DFT results

- tetrataenite (FeNi), Pb atom occupying a Fe lattice site, site fraction 1/16: r2SCAN+rVV10 mean density of states in a window of roughly ±0.4 eV centred on E$_F$ 0.619 states/eV per atom, spin polarization P close to the Fermi level -52.23 %, maximum local spin moment 3.057 μB
- Ag$_4$As$_3$Ba$_2$Bi in P$\bar{4}$m2, tetragonal: r²SCAN unit cell dimension a 4.627 Å, lattice parameter c 11.60 Å
- MoN$_2$Ti$_2$Zr in P2/m, monoclinic, neutral H interstitial, 24 atoms per supercell, pure elements as reference: LDA (remark: doubtful: it includes the strain energy of another functional's geometry) formation energy -0.82 eV
- Ba$_2$CaSrTe$_4$ in P2/m, monoclinic: PBEsol (remark: doubtful) CBM effective mass 0.34 mₑ
- I$_6$KLaLiNa in R3, rhombohedral: PBEsol calculated bandgap 3.27 eV
- BaSe$_4$TiZn in P4/nbm, tetragonal: HSE06 calculated bandgap 2.69 eV
- O$_9$PbSi$_4$ in P$\bar{6}$c2, hexagonal: MACE-MPA-0 (machine-learned potential) atomic volume 12.4 Å3/atom
- strontium polonide (SrPo) in Fm$\bar{3}$m, cubic: HSE06 atomic volume 40.1 Å3/atom [experimental value: volume 39.23 Å³/atom (diffraction)]
- Al$_2$Ir$_2$La, (100)-oriented slab, thickness t ≈ 8 Å (ordered-cell indices): r²SCAN vacuum work function 3.99 eV
- AsCa$_2$CdPZn in Pm, monoclinic: r²SCAN formation energy from the elements -0.85 eV/atom
- Pd$_3$Pt (11$\bar{2}$0) surface in P$\bar{6}$m2, hexagonal, 6.8 Å thick film: PBEsol surface energy σ 2.03 J/m²
- K$_8$Na$_3$Tl$_{13}$ in R$\bar{3}$m, rhombohedral, neutral interstitial K, 24 atoms per supercell, pure elements as reference: MS0 (remark: doubtful: it includes the strain energy of another functional's geometry) formation energy 0.96 eV